{"formula": "B2 RbBr", "xc": "PBEsol", "remark": "without LO-TO splitting", "top zone-centre optical mode [cm⁻¹]": 76, "measured": "RbBr (Fm-3m): highest zone-centre phonon 88 cm⁻¹ (film, far-infrared transmission)"}
{"formula": "ZrS2", "case": "sheet, +2% biaxial strain in its plane", "xc": "PBE0@PBE", "valence band maximum below the vacuum level [eV]": 7.40}
{"formula": "MoRuGe2", "sg": "P21", "xc": "PBEsol", "electronic density of states near the Fermi level (within about 0.2 eV) [states/eV per atom]": 0.650}
{"formula": "trigonal Cu2Al3", "sg": "P-3m1", "case": "(0001)-plane biaxial strain: -1.6%", "xc": "PET-OMat-S (machine-learned potential)", "remark": "without LO-TO splitting", "top zone-centre optical mode [cm⁻¹]": 344}